We ran DFT-PBE on a neutral P vacancy (next to 3 Al and 1 Ga) in AlGa3N2P2 (P3m1) (under +2.4% of biaxial strain in the (0001) plane, 32-atom cell, from the pure elements) (remark: doubtful: it includes the strain energy of another functional's geometry) and found that its energy of formation is 2.44 eV. When a neutral nitrogen-site vacancy (VN) (site 3 of 4) in ordered Ge$_{1.5}$Si$_{1.5}$N$_4$ (Imm2, no. 44) (28-atom supercell) is calculated with DFT-PBE, the mean outward NN displacement Δr around the defect is 0.008 angstrom and the maximum host-atom displacement is 0.149 angstrom. We ran LAK on ordered HfSe$_{1.5}$S$_{0.5}$ (P$\bar{3}$m1, no. 164) (remark: doubtful: it includes the strain energy of another functional's geometry) and found that its E$_{mix}$ (ref. HfS$_2$ and HfSe$_2$, both P$\bar{3}$m1) is 2.661 meV atom⁻¹. When Ca1 O14 Sn3 Ta4 (R$\bar{3}$m, no. 166) is calculated with SevenNet-0 (machine-learned potential), the Debye characteristic temperature from elastic data is 443.8 K. We ran PET-OMAD-S (machine-learned potential) on the (11$\bar{2}$0) surface plane of WC-type molybdenum monocarbide (8.8 Å slab) and found that its surface energy per unit area is 3.61 J/m2. When orthorhombic perovskite barium metatitanate (with -1.6% equibiaxial strain applied parallel to (001)) is calculated with DFT-PBEsol, the unit-cell parameter a is 3.898 angstrom, the cell length b is 5.593 angstrom and the lattice constant c is 5.743 angstrom. As measured, BaTiO3 (Amm2) has a = 3.984, b = 5.674, c = 5.692 Å (diffraction, on the paper's own axes). When Si5C3Ge2 (I-4m2) is calculated with PBE+D3(BJ), the bulk modulus is 138 GPa. We ran HSEsol on the (10$\bar{1}$0) surface plane of w-boron nitride (P6$_3$mc, no. 186) (4.4 Å slab) and found that its E$_{vac}$ − E$_{CBM}$ is 0.92 eV. In experiments on BN (cubic, F-43m), the electron affinity is -0.3 eV. When ordered Mg$_{0.5}$Zn$_{0.5}$SiO$_3$ (R3, no. 146) is calculated with DFT-PBEsol, the heat of formation is -2.58 eV atom⁻¹. We ran DFT-r2SCAN on Ge3 Ni2 Pd1 Ta1 Ti2 (Amm2, no. 38) (remark: doubtful: it includes the strain energy of another functional's geometry) and found that its E$_{mix}$ (ref. Ti$_2$TaPd$_3$Ge$_3$ and Ti$_2$TaNi$_3$Ge$_3$, both Amm2) is 3.833 meV atom⁻¹. We ran DFT-PBEsol on a (110) surface slab of gold (≈9 Å thick, Au → Cu substitution at the outermost Au sites) and found that its electron work function is 4.59 eV. When the (100) surface plane of Co1 Ge1 Pt1 Si1 (P2$_1$, no. 4) (4.8 Å slab) is calculated with DFT-PBE, the surface energy per unit area is 0.70 J/m2.